We ran r²SCAN on NaCl-type HoBi and found that its average DOS within approximately ±0.2 eV of the Fermi level is 0.652 states/eV per atom, its avg. Fermi velocity v_F is 1.112 10⁵ m/s, its spin polarisation near the Fermi level is -74.92 % and its maximum atom-resolved spin moment is 3.796 Bohr magnetons. Experiment gives it an ordered moment of 10.3 μB (for Ho, give or take 0.6, at a low temperature, by neutron diffraction, on a single crystal).
We ran SevenNet-0 (machine-learned potential) on Au3CuIn2 [P4mm] and found that its cell volume per atom is 18.7 Å³/atom.
We ran TPSS on a neutral Ag vacancy defect (Vac_Ag) in AgYO2 [P63/mmc] (supercell of 32 atoms) and found that its cell spin magnetic moment is 1 Bohr magnetons and its maximum atom-resolved spin moment is 0.066 Bohr magnetons.
When neutral P on the Ga site (P_Ga) in GaAl2As2P [P3m1] (24-atom simulation cell, with respect to the elemental phases) is calculated with GGA-PBEsol, the defect formation enthalpy ΔH_f is 2.21 eV.
We ran r²SCAN on a Bi atom occupying a Ti lattice site (Bi_Ti) (site 1 of 3) in ordered Hf0.25Ti0.75O2 [Cm] (1/9 substitution) and found that its substitution energy is 7.80 eV.
When a neutral Zn vacancy defect (Vac_Zn) in KZnBi [P4/nmm] (supercell of 24 atoms) is calculated with r²SCAN, the average outward breathing displacement of the defect's nearest neighbours is -0.029 Å and the maximum atomic displacement in the host lattice is 0.107 Å.
We ran HSE06 on a neutral Te vacancy defect (Va_Te) (next to 3 Mo) in MoVS2Te2 [P3m1] (supercell of 24 atoms) and found that its cell spin magnetic moment is 4.004 Bohr magnetons and its maximum atom-resolved spin moment is 1.071 Bohr magnetons.
When a two-dimensional (2D) nanosheet of ordered BiSbSe0.5Te2.5 is calculated with r²SCAN, the IP is 5.32 eV.